When the point defect Pb_La in rhombohedral LAO [R-3c] (substitution level 1/8) is calculated with DFT-HSE06, the theoretical widest gap in the density of states around E_F is 4.472 eV, the theoretical gap between the highest occupied and lowest unoccupied levels is 0.809 eV, the total magnetic moment per cell is 1 Bohr magnetons and the largest local magnetic moment (spin contribution) is 0.204 Bohr magnetons. In the lab, undoped LaAlO3 (R-3c) shows a band gap of 5.6 eV (single crystal, optical measurement).
We ran DD-r²SCANH on the point defect Vac_O (q = 0) (site 1 of 6) in NbO10Ta2V [Amm2] (28-site supercell) and found that its theoretical widest gap in the density of states around E_F is 3.333 eV, its theoretical gap between the highest occupied and lowest unoccupied levels is 3.333 eV, its total magnetic moment per cell is 2 Bohr magnetons and its largest local magnetic moment (spin contribution) is 0.797 Bohr magnetons.
When vanadium substituting for Mo (next to 4 S and 2 Te) in a sheet of Mo2S3Te (substitution level 1/12) is calculated with DFT-r2SCAN, the theoretical widest gap in the density of states around E_F is 0.964 eV and the theoretical gap between the highest occupied and lowest unoccupied levels is 0.147 eV.
We ran DFT-PBEsol on lithium hexafluorotitanate (Li2TiF6) [P-31m] and found that its theoretical widest gap in the density of states around E_F is 4.752 eV and its theoretical gap between the highest occupied and lowest unoccupied levels is 4.752 eV.
We ran DFT-HSE06 on the point defect Ta_Lu in thortveitite-type lutetium pyrosilicate (doped with 12.5% tantalum) and found that its theoretical widest gap in the density of states around E_F is 4.418 eV, its theoretical gap between the highest occupied and lowest unoccupied levels is 1.759 eV, its total magnetic moment per cell is 2 Bohr magnetons and its largest local magnetic moment (spin contribution) is 1.066 Bohr magnetons. When undoped Lu2Si2O7 (C2/m) is measured, the optical gap is 7.15 eV (10 K, exciton peak in synchrotron VUV luminescence excitation).
When the point defect Pt_W in strontium tungstate (SrWO4) [C2/c] (substitution level 1/4) is calculated with B1WC (remark: doubtful), the theoretical widest gap in the density of states around E_F is 1.538 eV.
When Ga3N2P [R3] is calculated with evGW0@PBEsol, the theoretical widest gap in the density of states around E_F is 1.040 eV and the theoretical gap between the highest occupied and lowest unoccupied levels is 1.040 eV.
We ran DFT (LDA) on the point defect Br_Se (site 2 of 6) in Bi3InSe6 [P21/m] (substitution level 1/24) and found that its theoretical widest gap in the density of states around E_F is 0.285 eV and its theoretical gap between the highest occupied and lowest unoccupied levels is 0.000 eV. In the lab, Bi1.5In0.5Se3 (alloy, R-3m) shows a band gap of 0.6 eV (film, optical).